Q: What does SevenNet-0 (machine-learned potential) give for delafossite CuRhO2 (space group #166) (ε_biax = +3% in the (0001) plane) (remark: without LO-TO splitting)?
A: The highest-frequency Γ mode without LO–TO splitting is 578 cm-1.

Task: estimate the PET-OMat-S (machine-learned potential) result for AgAuSn8 (space group #21) (remark: without LO-TO splitting).
Answer: highest-frequency Γ mode without LO–TO splitting 132 cm-1

Q: What does r2SCAN give for CuAu-I ordered GaInAs2 (space group P-4m2) (at 1.5 GPa) (remark: without LO-TO splitting)?
A: The highest-frequency Γ mode without LO–TO splitting is 255 cm-1.

Task: estimate the SevenNet-l3i5 (machine-learned potential) result for ZrW3Si8 (space group #8) (remark: doubtful: it relaxed to a cell whose proportions differ from the given one's by over 8%; without LO-TO splitting).
Answer: highest-frequency Γ mode without LO–TO splitting 451 cm-1

Task: estimate the SevenNet-0 (machine-learned potential) result for zinc-blende gallium arsenide (space group #216) (ε_biax = +2% in the (001) plane) (remark: without LO-TO splitting).
Answer: highest-frequency Γ mode without LO–TO splitting 215 cm-1
Experimentally, unstrained GaAs (F-43m) has a highest zone-centre phonon of 267.5 cm⁻¹ (zone-centre TO phonon).

Q: What does PET-OMAD-S (machine-learned potential) give for TaNbN2 (space group #8) (remark: without LO-TO splitting)?
A: The highest-frequency Γ mode without LO–TO splitting is 583 cm-1.

Task: estimate the PET-OMat-S (machine-learned potential) result for LiBaTiH6 (space group #216) (remark: without LO-TO splitting).
Answer: highest-frequency Γ mode without LO–TO splitting 1389 cm-1

Task: estimate the r2SCAN result for rock-salt InAs (space group Fm-3m) (+1.6% biaxial strain in the (111) plane, other dimensions held) (remark: without LO-TO splitting).
Answer: highest-frequency Γ mode without LO–TO splitting 101 cm-1
In experiments on unstrained InAs (F-43m), the highest zone-centre phonon is 221.8 cm⁻¹ (polycrystal, 295 K, micro-Raman).

Task: estimate the CHGNet 0.3.0 (machine-learned potential) result for GaBAs2 (space group #160) (remark: doubtful: it relaxed to a cell whose proportions differ from the given one's by over 8%; without LO-TO splitting).
Answer: highest-frequency Γ mode without LO–TO splitting 496 cm-1

Q: What does PBEsol give for In2PAs (space group #115) (uniaxial strain ∥ [001]: +2%) (remark: without LO-TO splitting)?
A: The highest-frequency Γ mode without LO–TO splitting is 293 cm-1.

Task: estimate the PBE result for Mg4ZnS5 (space group I4/m) (remark: without LO-TO splitting).
Answer: highest-frequency Γ mode without LO–TO splitting 286 cm-1

Q: What does SevenNet-l3i5 (machine-learned potential) give for AlGe2TaO6 (space group Fm-3m) (remark: without LO-TO splitting)?
A: The highest-frequency Γ mode without LO–TO splitting is 911 cm-1.

Q: What does PET-MAD-S 1.6 (machine-learned potential) give for Sr4HgCdGe2 (space group R-3m) (remark: without LO-TO splitting)?
A: The highest-frequency Γ mode without LO–TO splitting is 123 cm-1.

Q: What does PBEsol give for beta-antimony tetroxide (uniaxial [100] strain of +3%, laterally clamped) (remark: without LO-TO splitting)?
A: The highest-frequency Γ mode without LO–TO splitting is 745 cm-1.

Q: What does PBE give for bismuth antimonate (space group #65) (under 8 GPa pressure) (remark: without LO-TO splitting)?
A: The highest-frequency Γ mode without LO–TO splitting is 705 cm-1.
As measured, BiSbO4 (C2/c) at ambient pressure has a highest zone-centre phonon of 783 cm⁻¹ (powder, Raman).

Q: What does PBEsol give for NbMo (space group #166) (remark: without LO-TO splitting)?
A: The highest-frequency Γ mode without LO–TO splitting is 233 cm-1.

Q: What does PBEsol give for Zn2SeTe (space group #115) (remark: without LO-TO splitting)?
A: The highest-frequency Γ mode without LO–TO splitting is 197 cm-1.

Task: estimate the PET-OMAD-S+D3(BJ) (machine-learned potential) result for GaBNAs (space group #187) (uniaxial [11-20] strain of +2%, laterally clamped) (remark: without LO-TO splitting).
Answer: highest-frequency Γ mode without LO–TO splitting 882 cm-1

Task: estimate the PET-MAD-S 1.6+D3(BJ) (machine-learned potential) result for tetragonal lead(II) oxide (remark: without LO-TO splitting).
Answer: highest-frequency Γ mode without LO–TO splitting 418 cm-1

Q: What does MACE-MPA-0 (machine-learned potential) give for Ba2ScTaO6 (space group #38) (remark: without LO-TO splitting)?
A: The highest-frequency Γ mode without LO–TO splitting is 735 cm-1.

Task: estimate the Stillinger-Weber (force field) result for CdHgTe2 (space group #156) (remark: without LO-TO splitting).
Answer: highest-frequency Γ mode without LO–TO splitting 198 cm-1

Task: estimate the SevenNet-0 (machine-learned potential) result for KAlZr2O6 (space group #38) (remark: without LO-TO splitting).
Answer: highest-frequency Γ mode without LO–TO splitting 830 cm-1

Q: What does PET-OMAD-S (machine-learned potential) give for AuZr2 (space group #139) (remark: without LO-TO splitting)?
A: The highest-frequency Γ mode without LO–TO splitting is 208 cm-1.

Task: estimate the PBE+D3(BJ) result for arsenic triselenide (space group #12) (ε_biax = -1% in the (100) plane) (remark: without LO-TO splitting).
Answer: highest-frequency Γ mode without LO–TO splitting 244 cm-1

Task: estimate the EAM (force field) result for Cu2Co3Ni3 (space group #166) (remark: without LO-TO splitting).
Answer: highest-frequency Γ mode without LO–TO splitting 266 cm-1

Task: estimate the PET-OMat-S (machine-learned potential) result for Zn5Se2Te3 (space group #160) (remark: without LO-TO splitting).
Answer: highest-frequency Γ mode without LO–TO splitting 218 cm-1

Q: What does MACE-MPA-0 (machine-learned potential) give for Sr3HfTi2O9 (space group Cmmm) (remark: without LO-TO splitting)?
A: The highest-frequency Γ mode without LO–TO splitting is 822 cm-1.

Task: estimate the PBE result for hcp Co (space group P63/mmc) (remark: without LO-TO splitting).
Answer: highest-frequency Γ mode without LO–TO splitting 236 cm-1

Task: estimate the MACE-MPA-0 (machine-learned potential) result for Sr2ZnTeO6 (space group #87) (remark: without LO-TO splitting).
Answer: highest-frequency Γ mode without LO–TO splitting 688 cm-1

Task: estimate the PBEsol result for InAlN2 (space group P3m1) (remark: without LO-TO splitting).
Answer: highest-frequency Γ mode without LO–TO splitting 754 cm-1

Q: What does PBEsol give for HfTaGe2 (space group #123) (remark: without LO-TO splitting)?
A: The highest-frequency Γ mode without LO–TO splitting is 261 cm-1.

Q: What does MACE-MPA-0 (machine-learned potential) give for Ge3Si3N8 (space group #5) (remark: without LO-TO splitting)?
A: The highest-frequency Γ mode without LO–TO splitting is 890 cm-1.